* RbO3 [I4/mcm]: SevenNet-l3i5 (machine-learned potential) atomic volume 20.0 Å^3/atom
* NiCoFe2 [P4/mmm, tetragonal], uniaxially strained by -0.75% along [100]: DFT-PBEsol atomic volume 10.8 Å^3/atom
* WBiLiO6 [Imma, orthorhombic]: DFT-PBEsol atomic volume 15.9 Å^3/atom
* MoSi2-type Au2Al [I4/mmm, tetragonal]: DFT-PBEsol atomic volume 16.1 Å^3/atom
* Ge4STe3 [Pm], +4.5% biaxial strain in the (010) plane: DFT (LDA) atomic volume 25.9 Å^3/atom
* Cr2Nb2CN [P4mm, tetragonal], (001) biaxial strain, ε = -2.25%: DFT-PBEsol atomic volume 10.7 Å^3/atom
* orthorhombic germanium selenide: DFT (LDA) atomic volume 21.6 Å^3/atom; vs experimental value: volume = 22.91 Å³/atom (diffraction)
* InBNSb [P3m1, trigonal]: AM05 atomic volume 17.0 Å^3/atom
* TaNb2Hf2C5 [R3m, rhombohedral]: SevenNet-l3i5 (machine-learned potential) atomic volume 11.8 Å^3/atom
* Ti3SrBa2O9 [Cm, monoclinic], (001) biaxial strain, ε = +1%: rigid-ion Morse (force field) (remark: doubtful) atomic volume 12.8 Å^3/atom
* NbTaC2 [P-6m2, hexagonal]: SevenNet-0 (machine-learned potential) atomic volume 13.3 Å^3/atom
* orthorhombic nickel monosilicide [Pnma, orthorhombic], (001) biaxial strain, ε = +0.8%: GFN1-xTB (tight binding) (remark: doubtful: it relaxed to a cell whose proportions differ from the given one's by over 8%) atomic volume 14.0 Å^3/atom; vs experimental value: unstrained NiSi (Pnma): volume = 12.10 Å³/atom (diffraction)
* CdPbCs2Br6 [Pmm2, orthorhombic], uniaxially strained by +1.2% along [010]: PET-OMAD-S (machine-learned potential) atomic volume 37.1 Å^3/atom
* Ta6C2N [P312, trigonal], (0001) biaxial strain, ε = +0.75%: MACE-MPA-0 (machine-learned potential) atomic volume 13.9 Å^3/atom
* CuZnO2 [P3m1]: DFT-r2SCAN atomic volume 11.5 Å^3/atom
* Sr2PbHfO6 [P4/mmm], at 8 GPa: MACE-MPA-0 (machine-learned potential) atomic volume 14.1 Å^3/atom
* GaKSTe [R3m, rhombohedral]: DFT-PBEsol atomic volume 33.8 Å^3/atom
* B2 nitinol [Pm-3m, cubic], 9 GPa: PET-OMAD-S (machine-learned potential) atomic volume 12.5 Å^3/atom; vs experimental value: TiNi (P21/m) at ambient pressure: volume = 13.73 Å³/atom (diffraction)
* InAlSb2 [P3m1], -0.5% biaxial strain in the (0001) plane: DFT-PBEsol atomic volume 31.6 Å^3/atom
* Al2ScInN4 [P2/m], +0.8% uniaxial strain along [001]: SCAN atomic volume 10.1 Å^3/atom
* Al2Mg3N4 [C2/c, monoclinic]: DFT-PBEsol atomic volume 10.8 Å^3/atom
* Zr2ScKO6 [Pmm2, orthorhombic]: vdW-DF2 atomic volume 15.4 Å^3/atom
* Ni3PtGe4 [Pm, monoclinic]: DFT-PBEsol atomic volume 14.0 Å^3/atom
* In4TeSe2S [Cm, monoclinic]: DFT-PBEsol atomic volume 26.9 Å^3/atom
* Al2CuLi [P-3m1, trigonal]: PET-MAD-S 1.6 (machine-learned potential) atomic volume 18.8 Å^3/atom
* Hf2Ta3C5 [R-3m], at 3 GPa: PET-MAD-S 1.6 (machine-learned potential) atomic volume 11.5 Å^3/atom
* TiZrSr2O6 [P4mm, tetragonal]: CHGNet 0.3.0 (machine-learned potential) atomic volume 13.7 Å^3/atom
* Sn4SeTe3 [P4/mmm, tetragonal], (001) biaxial strain, ε = -1.5%: DFT-PBE atomic volume 31.1 Å^3/atom
* Ge2HfTiO6 [I4mm, tetragonal], 6 GPa: MACE-MPA-0 (machine-learned potential) atomic volume 12.9 Å^3/atom
* Zr3HfO8 [C2/c]: DFT-PBEsol atomic volume 11.0 Å^3/atom
* ZnMgO2 [R-3m, rhombohedral], (0001) biaxial strain, ε = -1%: DFT-PBE atomic volume 9.7 Å^3/atom
* RuNi [P3m1]: MACE-MPA-0 (machine-learned potential) atomic volume 12.6 Å^3/atom